NdCo2Si2 (I4/mmm): theory against experiment

Volume. Calculations give 15.3 Å³/atom with r²SCAN. Measurements give 15.54 Å³/atom (diffraction).